First-principles data

Formula  Space group  Case  Method  Volume per atom [Å³/atom]  observed
Ti5O8  No. 12  -  DFT (r2SCAN)  10.6  -
GaInCuPSe2  No. 44  -  r²SCAN+rVV10  22.8  -
AlInZn4MgO8  No. 14  -  DFT (r2SCAN)  11.5  -
PtBeO3  No. 167  -  hybrid DFT (HSE06)  9.2  -
divanadium pentoxide  No. 129  -  r²SCAN+rVV10  12.5  V2O5 (Pmmn): volume 12.80 Å³/atom (292 K, diffraction)
Ga2AgSi2AsP4  No. 1  -  DFT (r2SCAN)  20.2  -
strontium aluminum tantalate  No. 166  -  hybrid DFT (HSE06)  11.9  -
BeMgO2  No. 156  -  r²SCAN+U  8.5  -
AlLa3Po6  No. 36  -  DFT (r2SCAN)  39.2  -
Cs2SiICl3  No. 62  -  r²SCAN+rVV10  37.3  -
ordered Hf1.5Ti0.5Te  No. 99  -  r²SCAN+D4  24.1  -
rhombohedral PbNb2O6  R3m  -  r²SCANh  13.7  volume 13.62 Å³/atom (diffraction)
tungsten triboride  No. 164  -  DFT (r2SCAN)  8.7  -
ZnGe2O2N2  No. 166  -  HSE06+D3  10.9  -
triiron aluminide  No. 225  -  DFT (r2SCAN)  12.1  -
Al2NiDy2Sr4O11  No. 12  no spin  DFT (r2SCAN)  12.5  -
In2ZnGeP4  No. 121  -  DFT (r2SCAN)  22.7  -
beta-tungsten monoboride  -  -  DFT (r2SCAN)  10.3  WB (I41/amd): volume 10.27 Å³/atom (diffraction)
MoSiP3  No. 164  -  rev-vdW-DF2  17.9  -
SnGa2Tc  No. 113  -  r²SCAN+rVV10  19.4  -
ZnSi2As2Se2  No. 111  -  r²SCAN+rVV10  22.1  -
C16H20B2N2  No. 2  -  r²SCAN+D4  8.9  -
LiCm7O12  No. 148  -  DFT (r2SCAN)  14.6  -
WBSe3  No. 164  -  HSE06+D3  17.5  -